First-principles data

When a Ti<sub>4</sub>ZnN<sub>2</sub>(011) slab (Cmcm) is calculated with r²SCAN, the E<sub>surf</sub> is 2.2 J/m². When Cu4In3AlSe8 (P1) is calculated with a photovoltaic cell's simulation (drift-diffusion, with HSE06's gap and AMSET on r2SCAN's bands), the optical-to-electrical conversion efficiency under 638 nm laser irradiation is 27.4 %, the PV cell fill factor under monochromatic laser light at 638 nm is 79 %, the J<sub>sc</sub>/P<sub>in</sub> (638 nm laser) is 488 mA/W and the open-circuit voltage (V<sub>OC</sub>) at a laser wavelength of 638 nm is 0.71 V. We ran r²SCAN on the (11-1) surface of Co6Al19 (C2/m) (no spin) and found that its E<sub>surf</sub> is 1.5 J/m². We ran r²SCAN on CdBeO<sub>2</sub> (Pca2<sub>1</sub>) (NSP calculation) and found that its mass per unit volume is 6.30 g cm⁻³ and its cohesive energy E<sub>c</sub> is 4.72 eV per atom. When GaAl<sub>4</sub>N<sub>5</sub> (Cmc2<sub>1</sub>) is calculated with r²SCAN, the calculated bandgap is 4.3 eV. We ran r²SCAN on Zn<sub>3</sub>AlCrN<sub>4</sub> (P1) and found that its mass per unit volume is 5.27 g cm⁻³, its E<sub>hull</sub> (compound itself excluded from the hull) is 63 meV/atom, its cohesive energy E<sub>c</sub> is 3.93 eV per atom and its DOS at E<sub>F</sub> is 0.10 per eV per atom. We ran r2SCAN+U+rVV10 on AgCoF<sub>5</sub> (C2/c) and found that its shear elastic modulus is 19 GPa and its Young's modulus (Y) is 50 GPa. When RbSmGaH<sub>7</sub> (P-1) is calculated with r²SCAN (remark: 4f levels left out), the calculated minimum direct energy gap is 1.70 eV. We ran diffusion Monte Carlo on cohesion (with LDA's fixed nodes, against r2SCAN) on Cs<sub>4</sub>(CN)Br<sub>3</sub> (R3m) and found that its cohesive energy correction ΔE<sub>coh</sub> from diffusion quantum Monte Carlo is 0.10 eV per atom. When C14 TaFe<sub>2</sub> is calculated with PBEsol+DMFT at 600 K with a fixed double counting, the magnetic-ion contribution to the states at the poorer edge of the DMFT gap (0 if there is no gap or a wide band sets it) is 0.00 %. When PtGaSi<sub>2</sub> (P-3m1) is calculated with r²SCAN, the mass per unit volume is 8.00 g cm⁻³, the E<sub>hull</sub> (compound itself excluded from the hull) is 135 meV/atom, the cohesive energy E<sub>c</sub> is 4.76 eV per atom and the DOS at E<sub>F</sub> is 0.27 per eV per atom. We ran r2SCAN+rVV10 on FeIn<sub>2</sub>SiSe<sub>6</sub> (C2) and found that its volume is 26 Å³/atom. We ran r²SCAN on CrGe<sub>2</sub> (P4/mmm) and found that its total magnetic moment per atom is 0.0 μB/atom. When LaCe2YO6 (P3m1) is calculated with r²SCAN, the volume is 15 Å³/atom. When Ag2ZnI4 (I-4) is calculated with derived from r2SCAN and from the RPA on the volume (on r2SCAN's orbitals), the decrease in size with the random phase approximation is 3.5 %. When CdSnMo<sub>2</sub>O<sub>6</sub> (R3) is calculated with r2SCAN+U, the maximum magnetic moment on an individual atom is 1.80 μ_B, the spontaneous magnetization is 0.00 T and the energy gain of the FM state over the most stable alternative spin configuration is -5 meV per magnetic atom. We ran r²SCAN on dichromium nitride (P-31m) and found that its shear elastic modulus is 133 GPa and its Young's modulus (Y) is 320 GPa. As measured, it has a Young's modulus of 313.8 GPa (hexagonal). When RhIrAl2 (P4/mmm) is calculated with r²SCAN, the mass per unit volume is 10.90 g cm⁻³, the E<sub>hull</sub> (compound itself excluded from the hull) is -1 meV/atom, the cohesive energy E<sub>c</sub> is 6.04 eV per atom and the DOS at E<sub>F</sub> is 0.26 per eV per atom. We ran r2SCAN+rVV10 on Ag3ScZrTe5 (P-1) and found that its formation energy per atom is -0.7 eV per atom. We ran r2SCAN+rVV10 on Ag2ZnPtS4 (R-3m) and found that its mass per unit volume is 7.24 g cm⁻³, its E<sub>hull</sub> (compound itself excluded from the hull) is 189 meV/atom, its cohesive energy E<sub>c</sub> is 3.57 eV per atom and its DOS at E<sub>F</sub> is 0.45 per eV per atom. We ran r²SCAN on Li14MgNi3N6 (P31m) and found that its calculated bandgap is 0.0 eV. When MnCu<sub>4</sub>C<sub>2</sub>S<sub>2</sub> (P1) is calculated with r2SCAN+rVV10, the total magnetic moment per atom is 0.0 μB/atom. We ran r²SCAN on senarmontite (antimony trioxide) and found that its volume is 18 Å³/atom. Measurements on it find a volume of 17.17 Å³/atom (diffraction). When TiPt<sub>3</sub>Sb<sub>5</sub> (P1) is calculated with r2SCAN+rVV10 (remark: the magnetic order is undecided), the total magnetic moment per atom is 0.0 μB/atom.